First-principles data

WC predicts that a sheet of WReS2Se2 has a D(E) averaged from about 0.2 eV below to about 0.2 eV above E_F of 0.484 states/eV per atom.

r²SCAN predicts that TiCrAlC (P-3m1) (+2% biaxial strain in the (0001) plane, other dimensions held) has a D(E) averaged from about 0.2 eV below to about 0.2 eV above E_F of 0.435 states/eV per atom.

optB88-vdW predicts that tetragonal Pb2Sn2O5Te (I422, no. 97) (at 2 GPa) has a D(E) averaged from about 0.2 eV below to about 0.2 eV above E_F of 0.183 states/eV per atom.

GGA-PBEsol gives RhPt (R-3m) a D(E) averaged from about 0.2 eV below to about 0.2 eV above E_F of 1.645 states/eV per atom and a ⟨v_F⟩ of 4.342 10⁵ m/s.

DFT-LDA gives rhombohedral InAuSb2 (R3m, no. 160) (on the lattice of InGaSb2) a D(E) averaged from about 0.2 eV below to about 0.2 eV above E_F of 0.664 states/eV per atom and a ⟨v_F⟩ of 5.701 10⁵ m/s.

r²SCAN predicts that trigonal Co2Ni2PbGe (P3m1, no. 156) (at 10 GPa) has a D(E) averaged from about 0.2 eV below to about 0.2 eV above E_F of 0.751 states/eV per atom.

GGA-PBEsol gives hexagonal Zr3Co3Ge2Si (P-6, no. 174) a D(E) averaged from about 0.2 eV below to about 0.2 eV above E_F of 0.708 states/eV per atom and a spin polarisation near the Fermi level of 5.05 %.

GGA-PBE predicts that orthorhombic Hg3SeTe2 (C222, no. 21) has a D(E) averaged from about 0.2 eV below to about 0.2 eV above E_F of 0.037 states/eV per atom.

r²SCAN predicts that orthorhombic PtAgCuAl (Pmmm, no. 47) has a D(E) averaged from about 0.2 eV below to about 0.2 eV above E_F of 0.356 states/eV per atom and a ⟨v_F⟩ of 7.478 10⁵ m/s.

r²SCAN gives B1 SnC a D(E) averaged from about 0.2 eV below to about 0.2 eV above E_F of 0.389 states/eV per atom, a ⟨v_F⟩ of 6.508 10⁵ m/s, a modulus of rigidity (Hill average) of 108.9 GPa, an isotropic Young's modulus in the Voigt–Reuss–Hill (VRH) scheme of 262.5 GPa, an elastic stiffness c11 of 256.1 GPa and an elastic stiffness c12 of 94.93 GPa.

PBE+SOC gives Mo2W3 (C2/m) a D(E) averaged from about 0.2 eV below to about 0.2 eV above E_F of 0.501 states/eV per atom.

GGA-PBE predicts that trigonal Zr4Al2CN (P-3m1, no. 164) has a D(E) averaged from about 0.2 eV below to about 0.2 eV above E_F of 0.366 states/eV per atom.

DFT-LDA gives rhombohedral Hf2Si3C5 (R3m, no. 160) a D(E) averaged from about 0.2 eV below to about 0.2 eV above E_F of 0.269 states/eV per atom.

GGA-PBE predicts that Fe2PtNi (P2/m) (-0.75% biaxial strain in the (001) plane) has a D(E) averaged from about 0.2 eV below to about 0.2 eV above E_F of 0.863 states/eV per atom, a ⟨v_F⟩ of 3.169 10⁵ m/s, a spin polarisation near the Fermi level of -55.78 %, a largest atomic spin magnetic moment of 2.799 μ_B, a strain energy E_s of 1.824 meV atom⁻¹ and a direction-averaged in-plane stress σ_ip (positive for tension) of -3.144 GPa.

GGA-PBEsol gives tetragonal NdMn2Si2 (I4/mmm, no. 139) (-2% uniaxial strain along [001]) a D(E) averaged from about 0.2 eV below to about 0.2 eV above E_F of 1.562 states/eV per atom, a spin polarisation near the Fermi level of 58.12 %, a largest atomic spin magnetic moment of 2.855 μ_B, a strain energy E_s of 2.642 meV atom⁻¹ and a tension-positive uniaxial stress of -2.654 GPa. Experimentally, unstrained NdMn2Si2 (I4/mmm) has an ordered moment of 2.83 μB (for Nd, 1.6 K, neutron diffraction).

DFT-LDA predicts that tetragonal FeMn2CSi (P4/mmm, no. 123) has a D(E) averaged from about 0.2 eV below to about 0.2 eV above E_F of 0.913 states/eV per atom, a spin polarisation near the Fermi level of -49.19 % and a largest atomic spin magnetic moment of 0.846 μ_B.

r²SCAN predicts that rhombohedral Cr2Se3 (remark: doubtful) has a D(E) averaged from about 0.2 eV below to about 0.2 eV above E_F of 0.068 states/eV per atom and a spin polarisation near the Fermi level of 95.07 %.

GGA-PBEsol gives TaSbSe5 (I4mm) (at 20 GPa) a D(E) averaged from about 0.2 eV below to about 0.2 eV above E_F of 0.556 states/eV per atom.

GGA-PBE predicts that Pt3NiTe4 (R3m) (-3.6% uniaxial strain along [11-20]) has a D(E) averaged from about 0.2 eV below to about 0.2 eV above E_F of 0.499 states/eV per atom.

GGA-PBEsol gives alpha-Ti (P63/mmc, no. 194) (+3.6% shear strain between [0001] and [1-100]) a D(E) averaged from about 0.2 eV below to about 0.2 eV above E_F of 1.080 states/eV per atom, a ⟨v_F⟩ of 2.668 10⁵ m/s, a strain energy E_s of 3.234 meV atom⁻¹ and a shear stress τ of 1.575 GPa.

PBEsol+SOC gives hexagonal close-packed Ta a D(E) averaged from about 0.2 eV below to about 0.2 eV above E_F of 1.295 states/eV per atom.

r²SCAN+rVV10 predicts that hexagonal VMoS4 (P-6m2, no. 187) (on the lattice of TaMoS4) has a D(E) averaged from about 0.2 eV below to about 0.2 eV above E_F of 0.133 states/eV per atom, a spin polarisation near the Fermi level of -48.19 % and a largest atomic spin magnetic moment of 1.026 μ_B.

r²SCAN gives orthorhombic PbSnTe2 (Pmma, no. 51) (remark: doubtful) a D(E) averaged from about 0.2 eV below to about 0.2 eV above E_F of 0.067 states/eV per atom.

r²SCAN gives PbSi5 (P3m1) a D(E) averaged from about 0.2 eV below to about 0.2 eV above E_F of 0.099 states/eV per atom.

GGA-PBE predicts that cubic Be4ReGa (F-43m, no. 216) (+3% uniaxial strain along [111], other dimensions held) has a D(E) averaged from about 0.2 eV below to about 0.2 eV above E_F of 0.527 states/eV per atom.

PBE+D3(BJ) gives orthorhombic CaGe2 (Cmmm, no. 65) a D(E) averaged from about 0.2 eV below to about 0.2 eV above E_F of 0.420 states/eV per atom.

revPBE predicts that orthorhombic ordered Zr0.5Ti0.5Si2 (Amm2, no. 38) has a D(E) averaged from about 0.2 eV below to about 0.2 eV above E_F of 0.239 states/eV per atom.

DFT-LDA predicts that monoclinic NiIrCl6 (C2, no. 5) (-3% uniaxial strain along [100]) has a D(E) averaged from about 0.2 eV below to about 0.2 eV above E_F of 0.536 states/eV per atom, a spin polarisation near the Fermi level of 94.33 %, a largest atomic spin magnetic moment of 0.763 μ_B, a strain energy E_s of 4.043 meV atom⁻¹ and a tension-positive uniaxial stress of -2.274 GPa.

GGA-PBE predicts that monoclinic ZnSb4 (P21/c, no. 14) (on the lattice of CdSb4) (remark: doubtful) has a D(E) averaged from about 0.2 eV below to about 0.2 eV above E_F of 0.071 states/eV per atom.

WC predicts that cubic SnTe (Fm-3m, no. 225) (on the lattice of GeTe) (remark: doubtful) has a D(E) averaged from about 0.2 eV below to about 0.2 eV above E_F of 0.070 states/eV per atom.

GGA-PBEsol gives monoclinic Ag3Pd3Sn2 (Pm, no. 6) (on the lattice of Ag3Cu3Sn2) a D(E) averaged from about 0.2 eV below to about 0.2 eV above E_F of 0.338 states/eV per atom.

r²SCAN gives NbMo (Cmmm) (+3% biaxial strain in the (100) plane, other dimensions held) a D(E) averaged from about 0.2 eV below to about 0.2 eV above E_F of 0.718 states/eV per atom, a ⟨v_F⟩ of 6.774 10⁵ m/s, a strain energy E_s of 44.92 meV atom⁻¹ and a direction-averaged in-plane stress σ_ip (positive for tension) of 13.79 GPa.